Computed values

Task: estimate the DFT (PBE) result for zirconium carbide (P6_3/mmc).
Answer: volume 15.5 Å³ per atom
As measured, ZrC (Fm-3m) has a volume of 12.98 Å³/atom (298 K, diffraction).

Task: estimate the DFT (PBE) result for Ru11Mo (Pmm2) (+3% uniaxial strain along [100]).
Answer: longest distance from Ru to its first shell of neighbours 2.812 Å and mean transverse strain -0.715 %

Q: What does SevenNet-l3i5 (machine-learned potential) give for Cs2TaPAs (Immm) (remark: doubtful: it relaxed to a cell whose proportions differ from the given one's by over 8%)?
A: The lowest optical phonon at the zone centre (negative if imaginary) is -40.13 cm⁻¹.

Q: What does DFT (PBEsol) give for BaCdF4 (R-3m) (remark: without LO-TO splitting)?
A: The top optical phonon is 337 cm⁻¹.

Task: estimate the PET-OMat-S (machine-learned potential) result for Al2Pb (Fm-3m) (remark: doubtful: the cell is unstable against strain in DFT).
Answer: elastic constant C11 31.56 GPa, elastic constant C12 41.37 GPa and elastic constant C44 -13.69 GPa

Q: What does DFT (PBEsol) give for Ga2PSb (R3m) (on the lattice of In2PSb)?
A: The density of states within about 0.2 eV of the Fermi level is 0.085 states/eV per atom.

Task: estimate the PET-MAD-S 1.6 (machine-learned potential) result for tetragonal diplatinum silicide (+2.4% biaxial strain in the (110) plane) (remark: doubtful).
Answer: volume 15.8 Å³ per atom
As measured, unstrained Pt2Si (I4/mmm) has a volume of 15.49 Å³/atom (diffraction).

Q: What does optB88-vdW give for Ca2STe (P-6m2)?
A: The lowest optical phonon at the zone centre (negative if imaginary) is 65.04 cm⁻¹.

Q: What does SevenNet-0 (machine-learned potential) give for HfSiC2 (P63mc)?
A: The volume is 13.0 Å³ per atom.

Task: estimate the r2SCAN+D3(BJ) result for In2Ga2AlAs5 (C2) (remark: doubtful: it includes the strain energy of another functional's geometry).
Answer: energy relative to the Imm2 order with 40% unlike pairs -1.155 meV/atom

Task: estimate the DFT (PBE) result for Mg3HgO4 (Cmmm).
Answer: shear modulus (Hill average) 55.53 GPa and Young's modulus (Hill average) 147.0 GPa

Task: estimate the DFT (PBE) result for TaNbP2 (P-6).
Answer: volume 18.2 Å³ per atom

Q: What does DFT (PBEsol) give for MoTa2 (P-3m1)?
A: The bulk modulus is 230 GPa.

Q: What does r2SCAN+D3(BJ) give for InGa3S4 (P3m1)?
A: The density is 4.163 g/cm³, the mean distance to the nearest neighbour is 2.378 Å, the lattice constant a is 3.644 Å, the lattice constant c is 15.69 Å and the mean distance from the S site to its 3 nearest neighbours is 2.378 Å.

Task: estimate the DFT (PBEsol) result for PdAuSn8 (C222).
Answer: density of states within about 0.2 eV of the Fermi level 0.386 states/eV per atom

Task: estimate the PET-OMat-S (machine-learned potential) result for IrCoNiSi6 (I4mm).
Answer: lowest optical phonon at the zone centre (negative if imaginary) 102.1 cm⁻¹

Q: What does GFN1-xTB (tight binding) give for 4H hexagonal silver?
A: The bulk modulus is 112 GPa.
As measured, Ag (Fm-3m) has a bulk modulus of 101 GPa.

Task: estimate the r2SCAN meta-GGA result for a 2D sheet of tin monoxide.
Answer: ionization potential 5.68 eV

Task: estimate the GFN1-xTB (tight binding) result for Al5P3As2 (R3m).
Answer: lowest optical phonon at the zone centre (negative if imaginary) 45.97 cm⁻¹

Q: What does HSE06@PBE give for GeSi2N4 (P2_1/m)?
A: The calculated band gap is 5.00 eV.

Q: What does DFT-LDA give for wurtzite gallium nitride (P6_3mc)?
A: The elastic Debye temperature is 631.4 K.
Experimentally, GaN (P63mc) has a Debye temperature of 600 K (298 K).

Q: What does r2SCAN meta-GGA give for zinc metastannate (R3c) (remark: doubtful: it includes the strain energy of another functional's geometry)?
A: The energy of formation is -1.80 eV per atom.

Task: estimate the DFT (PBEsol) result for ZnCdW2O6 (R32) (-3% biaxial strain in the (0001) plane).
Answer: volume 11.1 Å³ per atom

Task: estimate the DFT-LDA result for YSc3AlInN6 (Pmm2) (remark: doubtful).
Answer: hole mass (harmonic mean over directions) 0.444 m_e